Simulation summary

crystal, space group, theory, result, experiment
Li2MgS2, P63mc, DD-RSH-CAM, calculated DD-RSH-CAM minimum direct gap minus fundamental gap 0.00 eV, -
As2 La1, P21/c, r2SCAN+rVV10, heat of formation -1.25 eV atom⁻¹, -
Rb2Hg3Te4, P42/mcm, r2SCAN+rVV10, average volume per atom 35.6 Å3/atom, -
O2 Sb1 Tl1, C2/c, r2SCAN+rVV10, bulk modulus B_0 28 GPa, -
TaWB2, Amm2, r²SCAN, bulk modulus B_0 330 GPa, "Ta0.5W0.5B (alloy, Cmcm): bulk modulus 337 GPa (radial X-ray diffraction in a diamond-anvil cell)"
H2 O9 Si4, P21, r2SCAN+rVV10, heat of formation -2.63 eV atom⁻¹, -
Ba2 Sb2 Sr1, P3m1, "PBEsol, harmonic", "softest optical mode frequency at q = 0 in GGA-PBEsol (negative if unstable) 64 1/cm; GGA-PBEsol frequency of the top Gamma-point phonon excluding the LO shift 120 1/cm; lowest phonon frequency at cell-doubling q-points (PBEsol, negative if imaginary) 32 1/cm; PBEsol minimum phonon frequency ω_min (negative if imaginary, otherwise set to 0) 0 1/cm; upper edge of the PBEsol phonon spectrum 124 1/cm; PBEsol mean phonon frequency ⟨ω⟩ 81 1/cm", -
Bi1 Ce4 Cl1 O4, Cmmm, r2SCAN+rVV10, magnetic moment per atom 0.40 μ_B/atom, -